{"compound": "BeOsYB", "space_group": "Pna21, orthorhombic", "method": "r2SCAN", "volume [Å³/atom]": 13.3}
{"compound": "RhIr2Sn3", "space_group": "Amm2", "method": "r2SCAN", "volume [Å³/atom]": 19.7}
{"compound": "Zr5Al2N8", "space_group": "P-3m1, trigonal", "method": "r2SCAN", "volume [Å³/atom]": 11.7}
{"compound": "Cd2MgAs2", "space_group": "P42/nmc, tetragonal", "method": "r2SCAN+rVV10", "volume [Å³/atom]": 24.7}
{"compound": "Mo2VCa2RbCs2O12", "space_group": "Cc, monoclinic", "method": "r2SCAN", "volume [Å³/atom]": 18.0}
{"compound": "Sc7LuO4", "space_group": "R3m, rhombohedral", "method": "r2SCAN", "volume [Å³/atom]": 15.8}
{"compound": "SrGe5P6Se18", "space_group": "Pc, monoclinic", "method": "r2SCAN+rVV10", "volume [Å³/atom]": 25.6}
{"compound": "Ni3CdGaGe", "space_group": "P-6m2", "method": "r2SCAN", "volume [Å³/atom]": 14.7}
{"compound": "PbTl2S2", "space_group": "R-3m, rhombohedral", "method": "r2SCAN+rVV10", "volume [Å³/atom]": 28.4}
{"compound": "RuNb4Ge3", "space_group": "I4/mcm, tetragonal", "method": "r2SCAN", "volume [Å³/atom]": 16.1}
{"compound": "CaMgZr3C2O3", "space_group": "R3m", "method": "r2SCAN", "volume [Å³/atom]": 12.4}
{"compound": "GeO2", "space_group": "C2/m, monoclinic", "method": "B3LYP", "volume [Å³/atom]": 12.7, "experiment": "GeO2 (P42/mnm): volume = 9.23 Å³/atom (diffraction)"}
{"compound": "Sc4MgCa5Li2O11", "space_group": "R3m, rhombohedral", "method": "r2SCAN", "volume [Å³/atom]": 12.8}
{"compound": "VKO3", "space_group": "Pbcm, orthorhombic", "method": "r2SCAN+U", "volume [Å³/atom]": 15.7, "experiment": "volume = 15.87 Å³/atom (diffraction)"}
{"compound": "WTaGe", "space_group": "Ima2, orthorhombic", "method": "r2SCAN", "volume [Å³/atom]": 16.0}
{"compound": "LiF", "space_group": "P63/mmc, hexagonal", "method": "r2SCAN", "volume [Å³/atom]": 9.3, "experiment": "LiF (Fm-3m): volume = 8.17 Å³/atom (diffraction)"}